Calculated properties

According to GGA-PBEsol, SiGeO4 (space group P21/c) (+2.25% (001) biaxial strain) has a hole effective mass (harmonic mean over directions) of 1.322 mₑ. According to SevenNet-0 (machine-learned potential), ZnRuPBi (space group R3m) has a lowest optical-branch frequency at the BZ center (negative for an imaginary mode) of 36.77 cm^-1. According to GGA-PBEsol, Ca5OSe4 (space group I4/mmm) has a lattice parameter a of 4.067 Å, a lattice parameter c of 28.11 Å, a crystallographic density D_x of 3.801 g/cm^3, an average nearest-neighbor distance of 2.672 Å, a min. Se–1NN distance of 2.712 Å and a distance from selenium to the furthest atom in its first coordination sphere of 3.133 Å. At the PET-OMat-S (machine-learned potential) level, CoAuAs2S2 (space group P21) (+3% biaxial strain parallel to (010), zero out-of-plane strain) shows an E_strain of 20.15 meV per atom and an avg. in-plane stress (+ = tension) of 5.713 GPa. According to GGA-PBE, Al3NSb2 (space group P3m1) (-3.6% (0001) biaxial strain) has a V/N of 22 Å³ per atom. In experiments on unstrained YNi2B2C (body-centered tetragonal, I4/mmm), a = 3.53, c = 10.57 Å (single crystal, x-ray diffraction). At the GGA-PBEsol level, yttrium nickel borocarbide (space group I4/mmm) (+1.5% (110) biaxial strain) shows a lattice parameter a of 3.516 Å, a lattice parameter c of 10.46 Å, a crystallographic density D_x of 6.160 g/cm^3, an average nearest-neighbor distance of 1.854 Å, a min. Ni–1NN distance of 2.081 Å and a distance from nickel to the furthest atom in its first coordination sphere of 2.081 Å. According to GGA-PBEsol, TiTaCu6 (space group Pmm2) (+3.6% shear, axes [100] and [001]) has a density of states N(E) averaged over approximately E_F ± 0.2 eV of 0.484 states/eV per atom, an E_strain of 2.314 meV per atom and a shearing stress of 1.577 GPa. At the PET-OMat-S (machine-learned potential) level, Pb2Sn2TeSSe2 (space group P4/mmm) (+1.5% biaxial strain parallel to (100), zero out-of-plane strain) shows an E_strain of 3.871 meV per atom and an avg. in-plane stress (+ = tension) of 1.304 GPa. At the GLLB-SC level, BAl3As4 (space group Amm2) (+3% (100) biaxial strain) shows a hole effective mass (harmonic mean over directions) of 0.186 mₑ. At the LDA level, an atomically thin sheet of indium(II) sulfide (uniaxial strain of -0.75% in the sheet plane, transverse to the shortest primitive vector) shows a theoretical electronic band gap of 1.9 eV. According to SevenNet-0 (machine-learned potential), Co5Pd (space group R32) (-2% uniaxial deformation along [1-100]) has an E_strain of 1.813 meV per atom and a σ_uniaxial (tensile > 0) of -2.572 GPa. According to GGA-PBEsol, RbKH4N2 (space group Pm) (-0.75% uniaxial deformation along [100]) has a hole effective mass (harmonic mean over directions) of 1.445 mₑ. At the GGA-PBEsol level, Zr2TaC (space group P63/mmc) shows a density of states N(E) averaged over approximately E_F ± 0.2 eV of 0.915 states/eV per atom. At the GGA-PBE level, CuCoPtNi (space group Pmmm) (+1.5% biaxial strain in the (100) plane, other dimensions held) shows a magnetic moment per atom of 0.7 μ_B/atom. According to SCAN, RuCoNiAl3 (space group P4mm) has a theoretical electronic band gap of 0.0 eV. At the PW91 level, BeCd2S2Se (space group P3m1) shows a theoretical electronic band gap of 1.5 eV. At the GGA-PBE level, PbSi2Ge3 (space group P3m1) shows a lattice parameter a of 4.127 Å, a lattice parameter c of 10.34 Å, a crystallographic density D_x of 5.241 g/cm^3, an average nearest-neighbor distance of 2.481 Å, a min. Si–1NN distance of 2.415 Å and a distance from silicon to the furthest atom in its first coordination sphere of 2.501 Å. At the r²SCAN level, gamma-titanium monohydride (space group P42/mmc) (+1.2% (001) biaxial strain) shows a theoretical electronic band gap of 0.0 eV. According to r²SCAN, Al2PAs (space group Pm) (-0.8% uniaxial deformation along [010]) has a theoretical electronic band gap of 1.6 eV. Experimentally, Rb2PtI6 (Fm-3m) has a volume of 39.20 Å³/atom (diffraction). According to GGA-PBEsol, rubidium hexaiodoplatinate(IV) (space group Fm-3m) has a V/N of 38 Å³ per atom. According to PET-MAD-S 1.6 (machine-learned potential), ZrNb5N6 (space group R32) has a V/N of 11 Å³ per atom. According to LDA, Ba2LaRuO6 (space group P-1) has a magnetic moment per atom of 0.3 μ_B/atom. According to LDA, Zn7S4Se3 (space group R3m) (R3m order with 43% unlike pairs) has a theoretical electronic band gap of 1.4 eV. At the RPBE level, Zr3HfO8 (space group Pmm2) shows an electron band mass of 0.84 mₑ. At the PET-OMAD-S (machine-learned potential) level, In2GaAlS6 (space group R3) (ordered, space group R3, 50% unlike pairs) shows a V/N of 20 Å³ per atom. According to r²SCAN, Sr2YInSe5 (space group Cmc21) (same cell size and shape as Ba2YInSe5) has an electron band mass of 0.25 mₑ. According to GGA-PBEsol, HfZr3C4 (space group Pm-3m) (-2.4% (110) biaxial strain) has a theoretical electronic band gap of 0.0 eV. According to RPBE, Li4SrSe2I2 (space group P4/mmm) has a ΔE_f of -1.4 eV/atom. At the r²SCAN level, CdSn2O3 (space group C2/m) shows a min. Sn–1NN distance of 2.124 Å and a distance from tin to the furthest atom in its first coordination sphere of 2.221 Å. At the GGA-PBEsol level, KRbCr2O3 (space group R-3m) shows a magnetic moment per atom of 1.0 μ_B/atom. According to LDA, BiSbSe3 (space group R3m) (remark: without LO-TO splitting) has a highest Γ-point phonon frequency of 199 cm^-1. At the GGA-PBEsol level, BaSnHf2O6 (space group P4/mmm) shows a ΔE_f of -2.9 eV/atom.